GGA-PBE predicts that monoclinic zinc metagermanate (ZnGeO3) (C2/c, #15) (+3.6% [001] uniaxial strain, lateral dimensions fixed) has a computed band gap E_g of 2.1 eV.
GGA-PBEsol gives orthorhombic ordered TaAs0.5P0.5 (Imm2, #44) (-3% biaxial strain parallel to (001)) a computed band gap E_g of 0.0 eV.
HSE06 hybrid DFT predicts that GaAlSbBi (P3m1) has a computed band gap E_g of 0.0 eV.
GGA-PBEsol predicts that hexagonal YAgGe (P-62m, #189) (-3% [11-20] uniaxial strain, lateral dimensions fixed) has a computed band gap E_g of 0.0 eV.
PBEsol+U predicts that trigonal ordered Cd2MnS1.5Se1.5 (P3m1, #156) has a computed band gap E_g of 0.5 eV.
mBJ gives rhombohedral LiVF3 (R-3, #148) a computed band gap E_g of 4.9 eV.
HSE06@PBE predicts that orthorhombic AlB7N8 (Cmm2, #35) (-1% [001] uniaxial strain) has a computed band gap E_g of 5.3 eV.
B3LYP gives cubic K2TeCl6 (Fm-3m) a computed band gap E_g of 3.6 eV.
HSE06 hybrid DFT gives tetragonal GeSb2Se4 (I-4m2, #119) a computed band gap E_g of 0.0 eV.
r2SCAN0 predicts that rhombohedral ordered Sc0.5In0.5N (R-3m, #166) (+3.6% biaxial strain parallel to (0001)) has a computed band gap E_g of 3.9 eV.
WC predicts that tetragonal PdHgPb4 (I422, #97) (+1% [001] uniaxial strain) has a computed band gap E_g of 0.0 eV.
r2SCAN meta-GGA predicts that monoclinic Sc4YN5 (C2/m, #12) has a computed band gap E_g of 0.4 eV.
GGA-PBEsol predicts that trigonal ZrMoN2 (P-3m1, #164) (pressure: 5 GPa) has a computed band gap E_g of 0.0 eV.
MS2 gives orthorhombic Pb5Ge2Si5 (Pmm2, #25) a computed band gap E_g of 0.0 eV.
GGA-PBEsol gives a two-dimensional crystal of Fe2SbPSe6 (+1.5% equibiaxial in-plane strain) a computed band gap E_g of 0.0 eV.
HSE06+D3(BJ)-ATM predicts that marcasite-type ruthenium diarsenide (Pnnm, #58) (+0.75% [010] uniaxial strain) has a computed band gap E_g of 1.1 eV. In the lab, unstrained RuAs2 (Pnnm) shows an optical gap of 0.8 eV (powder, 295 K, approximate, diffuse reflectance).
HSE06@PBE predicts that monoclinic rubidium dihydrogen orthophosphate (RbH2PO4) (P21/m, #11) has a computed band gap E_g of 6.8 eV.
LAK predicts that Hf2GeSiO8 (I-4m2) has a computed band gap E_g of 5.7 eV.
vdW-DF-C09 gives rhombohedral GaB3N2As2 (R3m, #160) a computed band gap E_g of 0.0 eV.
r2SCAN0 gives HgZnSe2 (P3m1) a computed band gap E_g of 1.2 eV.
GGA-PBEsol predicts that RuCo2Cu (Cm) (+1.5% biaxial strain in the (100) plane) has a computed band gap E_g of 0.0 eV.
HSE06 hybrid DFT gives tetragonal titanyl fluoride (TiOF2) (P4/mmm, #123) a computed band gap E_g of 3.8 eV. Measurements on TiOF2 (cubic, Pm-3m) find a band gap of 2.97 eV (powder, UV-Vis diffuse reflectance).
GGA-PBE gives 2H delafossite copper aluminum dioxide a computed band gap E_g of 1.8 eV.
LAK predicts that cubic hafnium(III) nitride (HfN) (Fm-3m, #225) (pressure: 9 GPa) has a computed band gap E_g of 0.0 eV. In the lab, HfN (Fm-3m) at ambient pressure shows a band gap of 0 eV (a metal, no gap).
GGA-PBE predicts that a sheet of Sn3S4Se2 has a computed band gap E_g of 1.0 eV.
GGA-PBEsol gives orthorhombic Pt3NiSi4 (Cmc21, #36) (-2% biaxial strain parallel to (001)) a computed band gap E_g of 0.0 eV.
DFT-LDA gives tetragonal AgAsO2 (P4mm, #99) (pressure: 1.5 GPa) a computed band gap E_g of 0.0 eV.
PW91 predicts that cubic CsRbSnCl6 (F-43m, #216) has a computed band gap E_g of 2.6 eV.
r2SCAN meta-GGA predicts that cubic HfZrNiAl (F-43m, #216) has a computed band gap E_g of 0.0 eV.
GGA-PBEsol gives orthorhombic Hf3N2O3 (Cmcm, #63) a computed band gap E_g of 3.2 eV.
GGA-PBEsol gives monoclinic Ti2PtNiSi4 (Pm, #6) a computed band gap E_g of 0.0 eV.
GGA-PBEsol gives delta-titanium(II) hydride (+2.4% [111] uniaxial strain) a computed band gap E_g of 0.0 eV. Measurements on unstrained TiH2 (Fm-3m) find a band gap of 0 eV (metallic, no gap).